## BaIrRhO6 (space group P-31c)
DFT-PBEsol results
formation enthalpy: -1.35 eV/atom

## ordered Zr0.5Ti0.5Te3 (space group P-1)
r2SCAN+D3(BJ) results
mean density of states in a window of roughly ±0.4 eV centred on EF: 0.305 states/eV per atom

## HfZrIr2Co2In2 (space group P-4m2)
DFT-r2SCAN results
mean atomic volume: 16.4 A^3/atom

## SrMg4O5 (space group C2/m), +3% biaxial strain in the (001) plane
DFT-r2SCAN results
direction-averaged hole mass mh (harmonic mean): 0.942 m_0
energy relative to the unstrained structure: 12.95 meV per atom
average in-plane stress (σxx + σyy)/2 (tensile > 0): 5.878 GPa

## Ag2CdGeS3Te (space group P1)
PET-OMAD-S (machine-learned potential) results
mean atomic volume: 24.1 A^3/atom

## LaLuCu2O4 (space group P-3m1)
GAM results
Voigt–Reuss–Hill shear modulus: 30.31 GPa
Hill-averaged Young's modulus: 82.74 GPa
stiffness matrix element C11: 156.0 GPa
stiffness matrix element C12: 59.45 GPa
stiffness matrix element C13: 71.57 GPa

## trirutile Ta2VO6
DFT-r2SCAN results
remark: not the ground state
mean atomic volume: 11.5 A^3/atom
lab value: volume = 11.05 Å³/atom (diffraction)

## Co2Pd2GeSi (space group P4mm)
rev-vdW-DF2+SOC results
net magnetization: 0.19 μB/atom